Ti2Sn3O10 (P42/mnm); rigid-ion Morse (force field); bulk modulus B: 219 GPa
Ba2O6SnTa (P4/mmm); SevenNet-l3i5 (machine-learned potential); bulk modulus B: 102 GPa
ZnCl2 (P42/nmc); r2SCAN+D3(BJ); bulk modulus B: 22 GPa [observed: ZnCl2 (distorted CdI2 type): bulk modulus = 45 GPa (high-pressure form)]
CaO8Pt3Zn (R3m); MACE-MPA-0 (machine-learned potential); bulk modulus B: 120 GPa
cubic Laves phase SrPd2 (Fd-3m); PET-OMat-S (machine-learned potential); bulk modulus B: 78 GPa
Al8BGe5 (R-3m); PET-OMat-S (machine-learned potential); bulk modulus B: 61 GPa
rock-salt CTa (Fm-3m); GGA-PBEsol; bulk modulus B: 345 GPa [observed: bulk modulus = 344 GPa (room-temperature experiment of Brown et al. 1966)]
InGa3AsSb3 (R3m); PET-OMAD-S (machine-learned potential); bulk modulus B: 49 GPa
B2NbTi (P4/mmm), fixed TiNbC2 cell; PET-MAD-S 1.6 (machine-learned potential); bulk modulus B: 260 GPa
AlMnNiTa (F-43m); PET-OMat-S (machine-learned potential); bulk modulus B: 192 GPa
BHf4NRu2 (P-3m1); MACE-MPA-0 (machine-learned potential); bulk modulus B: 145 GPa
Ge7Sn (P3m1); GGA-PBEsol; bulk modulus B: 62 GPa
AlWCo4 (F-43m); MACE-MPA-0 (machine-learned potential); bulk modulus B: 215 GPa
O7Sr2Ta2 (Fd-3m); GGA-PBE; bulk modulus B: 153 GPa
MoO4W (P-6m2); PBE+D3(BJ); bulk modulus B: 107 GPa
TiCoCu2Al2 (Amm2); PET-OMat-S (machine-learned potential); bulk modulus B: 133 GPa
Th2Al (I4/mcm); GGA-PBEsol; bulk modulus B: 74 GPa
ScSbO3 (R-3); MACE-MPA-0 (machine-learned potential) (remark: doubtful: it relaxed to a cell whose proportions differ from the given one's by over 8%); bulk modulus B: 55 GPa
CsCl-type RuTi; MACE-MPA-0 (machine-learned potential); bulk modulus B: 232 GPa
ReSTe (R3m); r2SCAN+rVV10; bulk modulus B: 46 GPa
AlGaInP3 (Cm); SevenNet-0 (machine-learned potential); bulk modulus B: 73 GPa
WVN2 (Pmma); PET-OMat-S (machine-learned potential); bulk modulus B: 339 GPa
Co9NbTiW (P4mm); MACE-MPA-0 (machine-learned potential); bulk modulus B: 222 GPa
C15 Ir2Sc (Fd-3m); GGA-PBEsol; bulk modulus B: 239 GPa
TaW7 (P2/m); EAM (force field); bulk modulus B: 294 GPa
Zr3GeO8 (P-43m); LAK; bulk modulus B: 228 GPa
TiCo2Al2 (I4/mmm); EAM (force field); bulk modulus B: 100 GPa
cubic PbHfO3 (Pm-3m); GGA-PBEsol; bulk modulus B: 189 GPa [observed: PbHfO3 (orthorhombic perovskite, Pbam): bulk modulus = 142 GPa]
bcc Fe; DFT-LDA; bulk modulus B: 258 GPa [observed: bulk modulus = 165 GPa]
ZrMoS4 (P-6m2); GFN1-xTB (tight binding) (remark: doubtful: it relaxed to a cell whose proportions differ from the given one's by over 8%); bulk modulus B: 53 GPa
KNaNbO6Ta (R3); SevenNet-l3i5 (machine-learned potential) (remark: doubtful); bulk modulus B: 137 GPa
Mn3Co3Al2N2 (Pmmm); MACE-MPA-0 (machine-learned potential); bulk modulus B: 185 GPa